DFT results

At the PET-OMat-S (machine-learned potential) level, CoNiSi4 [P4/mmm] shows a formation energy from the elements of -0.43 eV per atom. At the r²SCAN level, mercury lead magnesium selenide (HgPbMg2Se4) [No. 156] (1 + 1 superlattice) shows a formation energy from the elements of -0.88 eV per atom. According to PBE, scandium tantalum niobium oxide (Sc2TaNbO8) [No. 51] (2 + 2 superlattice) has a me* of 0.96 m_e. At the MACE-MPA-0 (machine-learned potential) level, Y2TaNbO8 [P-4m2] (1 + 1 superlattice) shows a formation energy from the elements of -3.27 eV per atom. At the PBE level, Hf2AlAsTe2 [P-4m2] shows a theoretical density of 8.460 g/cm³, an avg. NN distance rNN of 2.821 angstrom, a cell parameter a of 3.740 angstrom, a unit-cell parameter c of 10.02 angstrom and an average nearest-neighbor distance around Hf (CN = 8) of 2.909 angstrom. According to LDA, a two-dimensional crystal of zirconium sulfide (ZrS2) (two layers, turned 180°, S over S) has an E_vac − E_VBM of 6.53 eV. According to EAM (force field), FePdPt2 intermetallic [No. 123] has an elastic stiffness coefficient c44 of 100.4 GPa, a Γ-point frequency of the computational cell's topmost phonon branch of 219.3 cm^-1, a Voigt-Reuss-Hill Poisson ratio ν_VRH of 0.370, a polycrystalline longitudinal sound velocity of 4.657 km s⁻¹, a vt (polycrystal) of 2.114 km s⁻¹ and a Debye temperature from elastic wave velocities of 295.3 K. At the r²SCAN level, Fe2Pt4CuNi intermetallic [No. 123] (1 + 1 superlattice) (remark: not the ground state) shows a magnetization M of 1.16 μB per atom. According to PBEsol, PrTaTe [P4/nmm] has a formation energy from the elements of -0.50 eV per atom. According to PBEsol, SnPbSi4Ge6 [Pmm2] (1 + 1 superlattice) has a density of states N(E) averaged over approximately EF ± 0.4 eV of 0.071 states/eV per atom. At the PBEsol level, zirconium platinum germanide (ZrPtGe) [No. 216] shows a B0 of 159 GPa. According to HSEsol, a two-dimensional crystal of gallium telluride (GaTe) (two layers, turned 180°, Te over Ga) has a computed bandgap of 1.36 eV. According to PET-OMat-S (machine-learned potential), MnFeCo2Pt2Ni2 [No. 123] (2 + 2 superlattice) has a B0 of 178 GPa. At the PBEsol level, Ru2RhNiAl4 intermetallic [No. 25] shows a volume per atom of 12.8 Å3/atom. At the LDA level, K4Cl2IBr [No. 10] (1 + 1 superlattice) shows a formation energy from the elements of -1.98 eV per atom. As measured, GaP (F-43m) has a volume of 20.24 Å³/atom (diffraction). At the PBE level, 3C-GaP shows a volume per atom of 20.8 Å3/atom.